formula; symmetry; system; observed; functional; remark; result
TaWN2; Pmm2; +3% biaxial strain parallel to (010), zero out-of-plane strain; -; PET-OMat-S (machine-learned potential); without LO-TO splitting; highest-frequency Γ mode without LO–TO splitting 545 cm-1
Hf2ZrS6; Immm; -; -; MACE-MPA-0 (machine-learned potential); without LO-TO splitting; highest-frequency Γ mode without LO–TO splitting 267 cm-1
Hf3Mo2CrN6; P3m1; uniaxial [11-20] strain of +2%, laterally clamped; -; SevenNet-l3i5 (machine-learned potential); not the ground state; "strain energy 4.460 meV atom⁻¹; σ_uniaxial (tensile > 0) 6.552 GPa"
WVN2; P3m1; -; -; DFT-LDA; -; "cell parameter a 2.971 Å; c-axis lattice parameter 5.674 Å; ρ_calc 10.06 g/cm³; mean NN distance 1.872 Å; minimum first-shell coordination distance d_min of W 1.955 Å; longest W bond length in the first coordination shell 2.077 Å"
ordered Zr0.5Ti0.5O2; Cmmm; -1% biaxial strain parallel to (001); -; PET-OMAD-S+D3(BJ) (machine-learned potential); -; "strain energy 2.641 meV atom⁻¹; mean biaxial stress (tension positive) -3.756 GPa"
AuPb4; Ccce; input structure: Ccce (No. 68); -; GGA-PBEsol; -; formation energy from the elements -0.03 eV per atom
orthorhombic indium monosulfide; -; -; smallest direct gap 2.45 eV (single crystal, 290 K, electroreflectance); PBE0; -; calculated direct gap Eg,dir 2.956 eV
PHF2; P212121; -0.75% biaxial strain in the (001) plane; -; rev-vdW-DF2; -; "strain energy 0.131 meV atom⁻¹; mean biaxial stress (tension positive) -0.170 GPa"
ScNaInHg; P4/nmm; -; -; GGA-PBEsol; -; formation energy from the elements -0.29 eV per atom
CdFeTe2; P-4m2; +2% biaxial strain parallel to (001); -; GGA-PBE; doubtful; near-Fermi-level density of states (DOS, window half-width ≈ 0.4 eV) 0.693 states/eV per atom
ordered Hf0.5Ti0.5O2; P4/nbm; initial structure: P4/nbm; Hf0.5Ti0.5O2 (orthorhombic, Pbcn): optical gap 3.42 eV (film, annealed, indirect allowed transition, XPS Hf:Ti 0.38:0.62, optical absorption); GW (G₀W₀@PBE); -; calculated VBM–CBM gap 4.81 eV
Cd4MnO5; C2/m; -; -; r²SCAN; -; net magnetization 0.50 Bohr magnetons per atom